Simulation summary

Measurements on ZnO (hexagonal, P63mc) find a formation enthalpy of -348 kJ/mol (293 K). B1 zinc(II) oxide was studied in DFT-PBE, where its E_f equals -1.27 eV per atom. VTiSi [F-43m] was studied in DFT-PBE, where its magnetic moment per atom equals 1.11 μ_B/atom. Within DFT-PBE, RuNiSi2 [P4/mmm] is found to have a cell volume per atom of 12.0 Å³/atom. A sheet of In2TeSe was studied in PET-OMat-S (machine-learned potential), where its lowest zone-centre optic mode frequency (negative when imaginary) equals 33.42 1/cm. Within PET-OMAD-S (machine-learned potential), InGaSb2 [P3m1] (-2% uniaxial strain along [11-20]) (remark: without LO-TO splitting) is found to have a maximum zone-center phonon frequency (no LO-TO splitting) of 202 1/cm. L10 MnGa [P4/mmm] was studied in DFT-PBEsol, where its E_f equals -0.15 eV per atom. Within DFT-PBE, Bi2TiFeO6 [Amm2] (-4.5% biaxial strain in the (001) plane, other dimensions held) is found to have a maximum local spin moment of 3.369 μB, an E_strained − E_unstrained of 46.33 meV atom⁻¹ and an average in-plane normal stress (+ tensile, − compressive) of -10.96 GPa. Zr2Ag [I4/mmm] was studied in DFT (LDA) (remark: doubtful: it includes the strain energy of another functional's geometry), where its E_f equals -0.13 eV per atom. Within DFT-PBE, Te2V2O9 [Fdd2] (+1% biaxial strain in the (001) plane) is found to have an E_strained − E_unstrained of 0.172 meV atom⁻¹ and an average in-plane normal stress (+ tensile, − compressive) of 0.486 GPa. VNb2TaSe8 [Cmmm] was studied in DFT-PBEsol, where its magnetic moment per atom equals 0.13 μ_B/atom. Within DFT-PBEsol, CdCu3S2Se2 [P3m1] is found to have an E_f of -0.21 eV per atom. cubic perovskite rubidium lead tribromide was studied in DFT-PBEsol (remark: without LO-TO splitting), where its maximum zone-center phonon frequency (no LO-TO splitting) equals 105 1/cm. Within DFT-PBEsol, Pb2Si2CGe3 [Amm2] is found to have a cell volume per atom of 22.7 Å³/atom. InGaAsSb [R3m] was studied in DFT-PBE (remark: doubtful), where its G_VRH equals 26.06 GPa, its aggregate Young's modulus Y (VRH) equals 65.87 GPa, its C11 equals 85.50 GPa, its C12 equals 30.51 GPa, its C13 equals 22.93 GPa and its C33 equals 94.25 GPa. Within PET-OMat-S (machine-learned potential), Hf3Co4Ni2Si6 [C2/m] is found to have an E_f of -0.74 eV per atom. Within DFT-r2SCAN, Pb2ZrHfO6 [Amm2] (remark: doubtful: it includes the strain energy of another functional's geometry) is found to have an E_f of -2.83 eV per atom. RbO4I [F-43m] was studied in AM05 (remark: doubtful), where its harmonic average of the effective mass of holes over crystal directions equals 2.565 m_0. Within DFT-PBEsol, KGaF4 [I-4m2] (remark: without LO-TO splitting) is found to have a maximum zone-center phonon frequency (no LO-TO splitting) of 597 1/cm. GeSi2N4 [Cc] (-2% biaxial strain in the (001) plane) was studied in GFN1-xTB (tight binding), where its cell volume per atom equals 10.6 Å³/atom. Within DFT (LDA), ZnGeO2 [P4/nmm] is found to have a cell volume per atom of 14.1 Å³/atom. Within HSE03, a two-dimensional structure of GeSSe (on the lattice of PtSSe) is found to have a calculated band gap of 0.84 eV. WMoSe2Te2 [P3m1] (+2.25% biaxial strain in the (0001) plane) was studied in PET-MAD-S 1.6+D3(BJ) (machine-learned potential), where its E_strained − E_unstrained equals 11.73 meV atom⁻¹ and its average in-plane normal stress (+ tensile, − compressive) equals 3.564 GPa. Ag2Pb [P6/mmm] was studied in DFT-PBE, where its cell volume per atom equals 22.5 Å³/atom. Within MACE-MPA-0 (machine-learned potential), Pb2HfTiO6 [P4mm] is found to have a cell volume per atom of 14.0 Å³/atom. When MgY (Pm-3m) is measured, a = 3.81 Å (diffraction). Within DFT-PBEsol, CsCl-type MgY (started as CsCl type) is found to have a unit-cell edge length a of 3.758 Å, a ρ of 3.542 g/cm³, a mean NN distance of 3.255 Å and a closest interatomic contact involving magnesium of 3.255 Å. W4S7Te [Cm] (+1.6% uniaxial strain along [100]) was studied in PBE+D3(BJ), where its unit-cell edge length a equals 11.23 Å, its cell parameter along the b axis equals 6.365 Å, its c-axis lattice parameter equals 6.513 Å, its ρ equals 8.077 g/cm³, its mean NN distance equals 2.433 Å and its minimum first-shell distance around Te equals 2.705 Å. HfTi3Si4 [Pmmm] was studied in LAK, where its near-Fermi-level density of states (DOS, window half-width ≈ 0.2 eV) equals 0.476 states/eV per atom. Ga3AlAsSb3 [P3m1] (-1% biaxial strain in the (10-10) plane) was studied in DFT-PBEsol, where its near-Fermi-level density of states (DOS, window half-width ≈ 0.2 eV) equals 0.035 states/eV per atom. ScCu2InO4 [P-3m1] (-1% biaxial strain in the (0001) plane) was studied in DFT-r2SCAN, where its cell volume per atom equals 13.0 Å³/atom. Within PBE+U, SrV2B2O7 [R32] is found to have a unit-cell edge length a of 5.082 Å and a c-axis lattice parameter of 25.81 Å. HfSiC2 [P3m1] was studied in AM05, where its conduction-band effective mass equals 0.33 m_0. Within DFT-PBEsol, GaAlAs2 [P3m1] (-0.8% biaxial strain in the (0001) plane) is found to have a lowest zone-centre optic mode frequency (negative when imaginary) of 59.32 1/cm.